Computed values

formula; symmetry; functional; V/N [A^3/atom]; experiment
tetragonal titanium beryllide; -; DFT-HSE06; 8.5; -
hexagonal Hg3AsS4Br; P6_3mc; r²SCAN+D4; 25.3; -
rutile MnF2; P42/mnm; AM05; 13.1; volume 13.11 Å³/atom (diffraction)
CuSiO3·H2O; R-3; PBEsol, at 300 K with vibrations, on the crystal relaxed again in that; 10.0; volume 9.99 Å³/atom (diffraction)
L12 NbRh3; -; r²SCAN+rVV10; 14.3; volume 14.43 Å³/atom (diffraction)
NiWO4; P2/c; PBE0; 10.7; volume 10.65 Å³/atom (diffraction)
monoclinic BaSnS2; P2_1/c; PBE+D3; 28.4; volume 28.57 Å³/atom (diffraction)
ThCr2Si2-type LaPd2As2; -; DFT-r2SCAN; 19.6; -
Cs; Im-3m; LAK; 116.7; volume 110.45 Å³/atom (5 K, diffraction)
LiI; Fm-3m; r²SCAN+D3; 26.3; volume 27.00 Å³/atom (diffraction)
kagome Fe3Sn2; -; LAK; 17.9; -
cubic TiRh3; Pm-3m; DFT-r2SCAN; 13.9; volume 13.96 Å³/atom (diffraction)
orthorhombic Ba3Er2P4S16; Pbcn; revTPSS; 25.0; volume 24.56 Å³/atom (293 K, diffraction)
orthorhombic Al2SiO4(OH)2; Pnma; PBE0; 8.1; -
monoclinic Na2CdGe2S6; Cc; r²SCAN+D3; 23.6; volume 23.99 Å³/atom (296 K, diffraction)
zabuyelite (Li2CO3); C2/c; BLYP; 10.3; volume 9.74 Å³/atom (diffraction)
orthorhombic Ba3GeS5; Pnma; DFT (LDA); 25.7; volume 27.49 Å³/atom (296 K, diffraction)
YAB (YAl3(BO3)4); R32; revPBE; 9.4; volume 9.03 Å³/atom (diffraction)
tetragonal ScAu2; I4/mmm; HSEsol; 17.8; -
AuBe5-type ZrNi5; -; revPBE+D3; 12.0; -
monoclinic CsLaP4O12; P2_1; B3LYP; 17.0; volume 16.23 Å³/atom (293 K, diffraction)
WAl4; Cm; rVV10; 16.3; -
1T-zirconium disulfide; -; DFT-HSE06; 25.6; -
tetragonal Hf3Ge2; P4/mbm; vdW-DF2; 20.1; -